Simulation summary

* orthorhombic ordered PbS0.25Se0.75 [Imma]: PBEsol atomic volume 27.4 Å^3/atom
* rhombohedral In2GaAlS6 [R3]: PBE (remark: doubtful: it includes the strain energy of another functional's geometry) enthalpy of formation -0.63 eV atom⁻¹
* cubic TaRuAgAl [F-43m]: r2SCAN+rVV10 N(E) within ~0.2 eV of EF 0.900 states/eV per atom, Fermi-surface average of vF 2.717 10⁵ m/s
* low cristobalite (silica): PBEsol (remark: doubtful: it includes the strain energy of another functional's geometry) enthalpy of formation -2.86 eV atom⁻¹; vs expt.: formation enthalpy -909.5 kJ/mol (α-cristobalite, 298 K)
* In2NAs [R3m], -3% biaxial strain in the (0001) plane, other dimensions held: PET-OMat-S (machine-learned potential) strain energy 18.91 meV/atom, mean in-plane stress σ∥ (positive = tensile) -4.827 GPa
* hexagonal barium disilicide [P6/mmm]: LDA N(E) within ~0.2 eV of EF 0.631 states/eV per atom, Fermi-surface average of vF 5.460 10⁵ m/s
* wurtzite zinc sulphide, (0001) plane strained biaxially by +2.4%: PBE low-frequency dielectric constant 9.8; vs expt.: unstrained ZnS (phase not stated): static permittivity 8.32 (298 K, eps11, clamped, at 10 kHz)
* monoclinic CuInSi2O6 [C2/c]: HSE06 calculated electronic band gap 2.84 eV
* trigonal Ga2AlAs2Sb [P3m1]: PBEsol (remark: without LO-TO splitting) highest phonon wavenumber at q = 0 (without LO–TO splitting) 335 cm-1
* AgCl [P63mc]: PBEsol (remark: doubtful) low-frequency dielectric constant 6.8; vs expt.: AgCl (Fm-3m): static permittivity 12.3 (at 2 MHz)
* cubic NbW [Pm-3m]: rVV10 (remark: without LO-TO splitting) highest phonon wavenumber at q = 0 (without LO–TO splitting) 229 cm-1
* WCrO6, sheet, +3% biaxial strain in its plane: PBE strain energy 7.880 meV/atom, mean normal membrane stress (tension positive) 2.546 N/m
* rhombohedral Nb5C2N3 [R-3m], (0001) plane strained biaxially by +2.4%: SevenNet-l3i5 (machine-learned potential) strain energy 13.92 meV/atom, mean in-plane stress σ∥ (positive = tensile) 8.174 GPa
* monoclinic SnMoS4 [P21/m], (001) plane strained biaxially by -1.5%: PBE+D3(BJ) a-axis lattice constant 5.932 Å, b 3.384 Å, unit-cell parameter c 11.79 Å, D_calc 4.870 g cm⁻³, avg. NN distance rNN 2.470 Å, shortest Mo–neighbor distance in the first coordination shell 2.399 Å
* orthorhombic Ba2BiTaO6 [Pmm2]: LAK electron band mass 1.40 m_0
* Cu3Au-type PtCu3: PBEsol N(E) within ~0.2 eV of EF 0.446 states/eV per atom, Fermi-surface average of vF 5.910 10⁵ m/s, Hill-averaged shear modulus GH 64.16 GPa, polycrystalline Young's modulus (Hill) 173.9 GPa, stiffness matrix element C11 245.3 GPa, stiffness matrix element C12 177.1 GPa
* monoclinic TaSbO5 [Pm]: PW91 electron band mass 0.47 m_0
* BaHfSi3O9 [P-6c2], +1.6% biaxial strain in the (0001) plane: r2SCAN a-axis lattice constant 6.872 Å, unit-cell parameter c 9.884 Å, D_calc 4.470 g cm⁻³, avg. NN distance rNN 1.739 Å, shortest Ba–neighbor distance in the first coordination shell 2.823 Å, largest Ba–ligand distance in the first coordination shell 2.823 Å; vs expt.: unstrained BaHfSi3O9 (P-6c2): a = 6.773, c = 10.005 Å (diffraction)
* CuAu-ordered Ga0.5Al0.5N [P-4m2], uniaxial [001] strain of +1.5%: LDA atomic volume 10.7 Å^3/atom
* rhombohedral Ca3Zn2O5 [R-3m]: rigid-ion Morse (force field) atomic volume 11.7 Å^3/atom
* monoclinic IrNi3Si4 [Cc], uniaxial [001] strain of +0.8%: r2SCAN largest Ir–ligand distance in the first coordination shell 2.459 Å, mean transverse strain ε_trans -0.208 %
* m-zirconium dioxide, ε_biax = +2.25% in the (001) plane, all other strains zero: SevenNet-l3i5 (machine-learned potential) strain energy 17.36 meV/atom, mean in-plane stress σ∥ (positive = tensile) 9.484 GPa
* rhombohedral Sn2HfSiO8 [R3m]: PBEsol atomic volume 25.7 Å^3/atom
* rhombohedral ordered MgS0.6Se0.4 [R3m]: r2SCAN direction-averaged hole mass mh (harmonic mean) 0.795 m_0